First-principles data

crystal	space group	system	functional	average volume per atom [A^3/atom]	measured
Pb$_{3}$Ge$_{3}$STe$_{5}$	Pmmm, no. 47	-	r2SCAN	30.1	-
CuCl$_{2}$	Fm-3m, no. 225	-	LDA	17.8	CuCl2 (C2/m): volume = 21.92 Å³/atom (diffraction)
Ga$_{2}$In$_{4}$YLu	Pmm2, no. 25	-	PBEsol	21.6	-
InBAsSb	Pmm2, no. 25	-	PET-OMat-S (machine-learned potential)	23.2	-
VMnP$_{2}$	Pmn2$_{1}$, no. 31	under uniaxial strain of -3% in the [100] direction	AM05	11.8	-
Zr$_{2}$CoNaF$_{11}$	C2/m, no. 12	under uniaxial strain of +2% in the [010] direction	PET-OMat-S (machine-learned potential)	14.9	unstrained Zr2CoNaF11 (C2/m): volume = 13.98 Å³/atom (293 K, diffraction)
Sn$_{3}$CGe$_{2}$	I-4m2, no. 119	under uniaxial strain of +3% in the [110] direction	PBEsol	24.0	-
TaScBa$_{2}$O$_{6}$	P4/mmm, no. 123	-	AM05	13.9	-
α-AlPO$_{4}$	-	-	CHGNet 0.3.0 (machine-learned potential)	13.9	volume = 12.86 Å³/atom (diffraction)
VWCP	R3m	-	PBE	12.2	-
TlCl	Pm-3m	-	CHGNet 0.3.0 (machine-learned potential)	29.4	volume = 29.68 Å³/atom (diffraction)
Ge$_{2}$AlTaO$_{6}$	P4/mmm, no. 123	-	rSCAN	11.4	-
NbTi$_{2}$HfN$_{4}$	P2/m, no. 10	under 16 GPa	PW91	10.0	-
Sn$_{2}$Ni$_{9}$Sb	I4/mmm, no. 139	under uniaxial strain of +3% in the [100] direction	r2SCAN	12.7	-
LaCo2B2	I4/mmm	-	r2SCAN	13.2	-
PdPtFeMn	Pmmm, no. 47	under 5 GPa	SevenNet-0 (machine-learned potential)	13.2	-
Ni$_{3}$PtSiGe$_{3}$	Pm, no. 6	-	PBE	14.2	-
CuPt	P3m1, no. 156	-	CHGNet 0.3.0 (machine-learned potential)	14.0	-
Au	Fm-3m, no. 225	-	SCAN	17.1	volume = 16.96 Å³/atom (diffraction)
ordered W$_{0.5}$Mo$_{0.5}$N	Pnnm, no. 58	(001) in-plane biaxial strain of +0.8%	PET-OMat-S (machine-learned potential)	10.2	-
ordered In$_{0.625}$Al$_{0.375}$P	R3m, no. 160	38% unlike-species pairs, R3m ordering	GFN1-xTB (tight binding)	24.4	-
Nb$_{2}$O$_{5}$	Cmmm, no. 65	-	WC	13.8	Nb2O5 (C2/c): volume = 11.91 Å³/atom (diffraction)
ordered Sn$_{0.4375}$Ge$_{0.125}$Si$_{0.4375}$	P3m1, no. 156	-	r2SCAN	26.5	-
Pb2TeS	Fmmm	at 4 GPa	PBEsol	25.6	-